Compound & Symmetry & Case & Theory & Remark & Result & lab value \\
\hline
In2W3O12 & Pbcn & +3% biaxial strain in the (001) plane & DFT (PBEsol) & without LO-TO splitting & highest zone-center phonon frequency 1006 cm-1 & - \\
PdRu$_6$Sn$_4$ & P3m1, #156 & at 6 GPa & DFT (PBEsol) & - & lattice constant a 4.353 Å; lattice constant c 10.74 Å; density 11.19 g/cm³; mean distance to the nearest neighbour 2.590 Å; shortest distance from Sn to its first shell of neighbours 2.529 Å; longest distance from Sn to its first shell of neighbours 2.995 Å & - \\
Cd$_6$S$_5$Se & R3m, #160 & at 2 GPa & BLYP+D3(BJ) & - & mean electron effective mass 0.12 m_e & - \\
AgBi$_2$HgSr$_2$ & P3m1, #156 & +1.5% biaxial strain in the (0001) plane, other dimensions held & MS1 & - & density of states within about 0.4 eV of the Fermi level 0.272 states/eV per atom & - \\
Nb$_2$V$_2$W & R-3m, #166 & - & HSE06 hybrid DFT & without LO-TO splitting & highest zone-center phonon frequency 266 cm-1 & - \\
Co5CuAl4 & P4/mmm & - & PBEsol+SOC & - & net magnetic moment 0.08 μB/atom & - \\
AlNaTe$_2$ & P-3m1, #164 & - & DD-r²SCANH & - & computed band gap 1.48 eV & - \\
GeO$_2$S$_2$Sr$_2$ & C2/m, #12 & - & r2SCAN meta-GGA & - & volume 18.5 Å³/atom & - \\
LuNiSb & F-43m, #216 & on the lattice of ScNiSb & WC & - & largest spin moment on one atom 0.000 μB & - \\
cobalt niobate (CoNb$_2$O$_6$) & P4$_2$/mnm, #136 & - & r²SCAN+rVV10 & - & volume 11.3 Å³/atom & CoNb2O6 (Pbcn): volume = 11.32 Å³/atom (diffraction) \\
AgIn2F7 & R-3m & - & r2SCAN meta-GGA & - & formation energy -2.44 eV/atom & - \\
BiCo$_2$Cu$_2$In & P3m1, #156 & - & PET-OMat-S (machine-learned potential) & - & formation energy 0.33 eV/atom & - \\